First-principles data

* Sr2Pd4Sn3Bi (P-4m2): r²SCAN ε_2^inter(3 eV) 6.1, ε_2^inter(5 eV) 6.7
* Heusler Co2FeSn (Fm-3m): r²SCAN+SOC μ₀M_spin 1.32 T; vs experimental value: Co2FeSn (Fm-3m): saturation moment per atom = 1.295 μB (film, 5 K, magnetometry)
* Sc5HfRh6 (No. 65): r²SCAN scandium 3d occupation number per atom 1.8, mean energy of the filled scandium 3d states measured from the Fermi level -2.89 eV, hafnium 5d occupation number per atom 2.9, mean energy of the filled hafnium 5d states measured from the Fermi level -3.33 eV, rhodium 4d occupation number per atom 8.4, mean energy of the filled rhodium 4d states measured from the Fermi level -3.16 eV
* Ti3Ru2Pt (P4/mmm): r²SCAN average Bader charge of Ti 1.47 e, average Bader charge of Ru -1.41 e, average Bader charge of Pt -1.61 e
* In2Mo15Se19 (No. 167): r²SCAN unscreened intraband plasma energy 0.94 eV, minimum Drude plasma frequency over polarization directions 0.33 eV, energy of the lowest plasmon mode 21.01 eV, solar absorptivity of the opaque material 62 %, luminous transmittance of a 10 nm thick film 33 %, width of the energy range where the principal components of Re ε differ in sign 0.00 eV
* Pd9CuSn2 (No. 123): r²SCAN enthalpy of formation -0.33 eV per atom
* ZrTi2Ni3PdAs4 (No. 6): r²SCAN Ni–As nearest-neighbor distance 2.31 angstrom, Pd–As nearest-neighbor distance 2.49 angstrom, Ti–As nearest-neighbor distance 2.51 angstrom, Zr–As nearest-neighbor distance 2.72 angstrom
* CaLaZn2Ga2 (No. 164): r²SCAN Ca-site V_zz -0.20 ×10²¹ V/m², η of the EFG at Ca 0.00, unsigned quadrupole coupling constant (QCC) of Ca 0.194 MHz, max. NQR freq. (Ca) 0.041 MHz, La-site V_zz 2.13 ×10²¹ V/m², η of the EFG at La 0.00
* Cs2LaBiS4 (No. 10): r²SCAN shifted to the HSE06 gap+SOC index of refraction at 589 nm almost perpendicular to the ab-plane 2.58, real part of the refractive index at 589 nm with the electric field 5° off the a axis 2.80, n_b(589 nm) 2.87
* Mn4AuGeN2 (No. 187): r²SCAN manganese 3d occupation number per atom 5.4, mean energy of the filled manganese 3d states measured from the Fermi level -3.44 eV, gold 5d occupation number per atom 9.7, mean energy of the filled gold 5d states measured from the Fermi level -4.88 eV, germanium 4s occupation number per atom 1.6, mean energy of the filled germanium 4s states measured from the Fermi level -9.08 eV
* Ag2CuVTe4 (No. 111): HSE calculated bandgap 1.09 eV
* Nb2BC (No. 63): r²SCAN 11 component of the elastic stiffness tensor in Voigt notation 491 GPa, 12 component of the elastic stiffness tensor in Voigt notation 163 GPa, 13 component of the elastic stiffness tensor in Voigt notation 175 GPa, 22 component of the elastic stiffness tensor in Voigt notation 464 GPa, 23 component of the elastic stiffness tensor in Voigt notation 153 GPa, 33 component of the elastic stiffness tensor in Voigt notation 522 GPa
* Sr2Pd4InSi3 (No. 115): r²SCAN reflectivity at 450 nm 56 %, reflectivity at 550 nm 68 %, reflectivity at 633 nm 68 %, reflectivity at 650 nm 67 %
* Rb3Y2UTe6 (C2/m): r²SCAN+rVV10 magnetic moment 0.25 μ_B/atom
* Fe5Rh (No. 65): r²SCAN orbital-resolved DOS at E_F for Fe 3d (eV⁻¹ per Fe atom) 0.44, orbital-resolved DOS at E_F for Rh 4d (eV⁻¹ per Rh atom) 0.21
* KCu2Br2Cl (Cmcm): HSE calculated smallest direct band-gap energy E_g,dir 3.54 eV, calculated band gap with SOC 3.52 eV
* K2ZnGe2O6 (C2221): HSE calculated smallest direct band-gap energy E_g,dir 4.80 eV, calculated band gap with SOC 4.80 eV
* BaIr2BP (No. 107): r²SCAN barium 5p occupation number per atom 6.0, mean energy of the filled barium 5p states measured from the Fermi level -13.90 eV, iridium 5d occupation number per atom 7.9, mean energy of the filled iridium 5d states measured from the Fermi level -3.90 eV, boron 2p occupation number per atom 2.6, mean energy of the filled boron 2p states measured from the Fermi level -4.22 eV
* Ca3MgPd8 (No. 160): r²SCAN ρλ figure of merit along the worst transport axis 15.2 ×10⁻¹⁶ Ω m²
* YAl2Sn (No. 123): r²SCAN Y-site V_zz -1.01 ×10²¹ V/m², η of the EFG at Y 0.00, Al-site V_zz 2.11 ×10²¹ V/m², η of the EFG at Al 0.59, unsigned quadrupole coupling constant (QCC) of Al 7.50 MHz, max. NQR freq. (Al) 2.12 MHz
* Cs3Tb2YTe6 (C2/m): r²SCAN+rVV10 mean atomic volume 38.9 Å^3/atom
* PdRuTe4 (No. 14): r²SCAN ρλ figure of merit along the worst transport axis 25.4 ×10⁻¹⁶ Ω m²
* C9H11N3O4 (P21): r²SCAN+rVV10 a-axis hole effective mass 3.8 m0, hole effective mass along b 6.3 m0
* Ti12CuSn3 (Pmmm): r²SCAN N(E_F) 0.98 per eV per atom